First-principles data

Sc2PbZrO6 (No. 31) | DFT (r2SCAN) (remark: doubtful: it includes the strain energy of another functional's geometry) | E_f -3.27 eV atom⁻¹
Li2CdGe (Fm-3m) | DFT-PBEsol | average volume per atom 15.9 Å^3/atom
InAlP2 (No. 115) | GW (G0W0@PBE) | calculated energy gap 2.24 eV; vs expt.: Al0.5In0.5P (alloy, F-43m): smallest direct gap = 2.61 eV (film, 6e+17 carriers per cm³, p-type cladding layer in laser structure, photoreflectance)
Ag2InScO4 (No. 164) | DFT-PBEsol | elastic constant C33 337.8 GPa | elastic constant C44 12.10 GPa
Y2O3 (No. 167), -1.6% biaxial strain in the (11-20) plane | PET-OMat-S (machine-learned potential) | average volume per atom 14.5 Å^3/atom; vs expt.: unstrained Y2O3 (Ia-3): volume = 14.87 Å³/atom (diffraction)
Pb2GeSiO8 (No. 6) | DFT-PBEsol | average volume per atom 11.3 Å^3/atom
WSe2, ultrathin sheet, -0.5% biaxial strain in its plane | Stillinger-Weber (force field) | minimum optical phonon frequency ω_min at the Γ point (imaginary modes negative) 173.6 cm^-1
MoSSe (P-6m2), -1% biaxial strain in the (0001) plane | MACE-MPA-0+D3(BJ) (machine-learned potential) | average volume per atom 18.7 Å^3/atom
cubic perovskite YAlO3 | DFT-PBE | average volume per atom 10.2 Å^3/atom; vs expt.: YAlO3 (P63/mmc): volume = 12.34 Å³/atom (diffraction)
Ho3Ni6Si2 (No. 229) | DFT-PBE | a 8.733 Å
Cu6SeS5 (No. 156), at 1.5 GPa | PET-OMat-S (machine-learned potential) | average volume per atom 17.2 Å^3/atom
GaAl2BN4 (No. 156), at 12 GPa | optB88-vdW | calculated lowest direct bandgap 3.837 eV
W2Mo2S7Se (No. 8), +1% uniaxial strain along [001], other dimensions held | PBE+D3(BJ) | total energy per atom referenced to zero strain 1.104 meV atom⁻¹ | applied uniaxial stress (σ > 0 for tension) 2.259 GPa
MgZnO2 (No. 156), +2.4% biaxial strain in the (0001) plane, other dimensions held | DFT-PBE | minimum optical phonon frequency ω_min at the Γ point (imaginary modes negative) 135.2 cm^-1 | ε_∞ (isotropic average) 3.865
Sc2Ge2Te5 (P-3m1) | DFT-PBE | hole conductivity effective mass (directional harmonic mean) 0.766 m₀
Pd | SevenNet-l3i5 (machine-learned potential) | compression modulus 166 GPa; vs expt.: bulk modulus = 180.8 GPa (298 K, isothermal)
enargite-type Cu3PS4, +2.25% shear strain between [100] and [001] | DFT-PBEsol (remark: without LO-TO splitting) | highest Γ-point phonon frequency 491 cm^-1; vs expt.: unstrained Cu3PS4 (Pmn21): highest zone-centre phonon = 539 cm⁻¹ (298 K, A' mode, IR and Raman)
Pt (Fm-3m), at 4 GPa | DFT-PBE | DOS near E_F (about ±0.2 eV) 1.796 states/eV per atom | ⟨v_F⟩ 4.258 10⁵ m/s
NiAl2 (Immm), -2.4% biaxial strain in the (001) plane | DFT (r2SCAN) | minimum optical phonon frequency ω_min at the Γ point (imaginary modes negative) 214.1 cm^-1
CaSrZr2O6 (No. 38) | DFT-PBEsol | a 8.197 Å | unit-cell parameter b 5.785 Å | length of lattice vector c 5.955 Å | D_calc 4.777 g cm⁻³ | ⟨d_NN⟩ 2.104 Å
TiGeC2 (No. 156) | DFT-PBEsol | average volume per atom 12.5 Å^3/atom
cubic ZnS | DFT-PBE | average volume per atom 20.1 Å^3/atom; vs expt.: volume = 19.78 Å³/atom (diffraction)
Hf3AlC2 (No. 194), on the lattice of Ti3AlC2 | DFT (r2SCAN) | ⟨d_NN⟩ 2.254 Å | average Hf-site bond length (first coordination sphere) 2.178 Å
HfTiC2 (No. 123) | MACE-MPA-0 (machine-learned potential) (remark: without LO-TO splitting) | highest Γ-point phonon frequency 609 cm^-1
SnSi2Ge3 (No. 44) | DFT (LDA) (remark: without LO-TO splitting) | highest Γ-point phonon frequency 403 cm^-1
Ta2AsP (No. 44), +3% uniaxial strain along [010] | DFT (r2SCAN) (remark: doubtful: the average over energy may be far from the value at the Fermi level itself, and can even change the other way) | DOS near E_F (about ±0.2 eV) 0.126 states/eV per atom
Cd5SeTe4 (No. 160) | DFT-PBEsol | hole conductivity effective mass (directional harmonic mean) 0.123 m₀
Sn3Si5 (No. 215), +2.4% uniaxial strain along [111], other dimensions held | GFN1-xTB (tight binding) | total energy per atom referenced to zero strain 5.319 meV atom⁻¹ | applied uniaxial stress (σ > 0 for tension) 2.761 GPa
CoPt (Pm-3m) | DFT (LDA) | DOS near E_F (about ±0.2 eV) 1.886 states/eV per atom | ⟨v_F⟩ 2.299 10⁵ m/s | spin polarization around the Fermi energy -66.41 % | largest single-site spin moment (m_max) 1.735 μ_B; vs expt.: CoPt (CuAuI type, P4/mmm): ordered moment = 1.6 μB (for Co, ordered)
thortveitite-type In2Si2O7, +2.25% biaxial strain in the (100) plane, other dimensions held | PBE+D3(BJ) | electron effective mass 0.32 m₀
NaCl-type ScSb | DFT-PBEsol | average volume per atom 24.5 Å^3/atom; vs expt.: volume = 24.87 Å³/atom (diffraction)
GeSiCSn (No. 25) | DFT-PBE | DOS near E_F (about ±0.2 eV) 0.285 states/eV per atom | ⟨v_F⟩ 7.952 10⁵ m/s